Computed values

- Ag2AsGaO4 in P-3m1: DFT-HSE06 E_f -0.79 eV/atom
- potassium sodium niobate in Pm, biaxially strained by -0.75% in the (001) plane: SevenNet-0 (machine-learned potential) mean atomic volume 13.4 A^3/atom
- cesium aluminum molybdate in P-3m1: DFT-HSE06 mean atomic volume 18.7 A^3/atom; vs experiment: volume 17.87 Å³/atom (diffraction)
- Ti4AlC2Se in P-6m2: DFT-HSE06 mean atomic volume 13.5 A^3/atom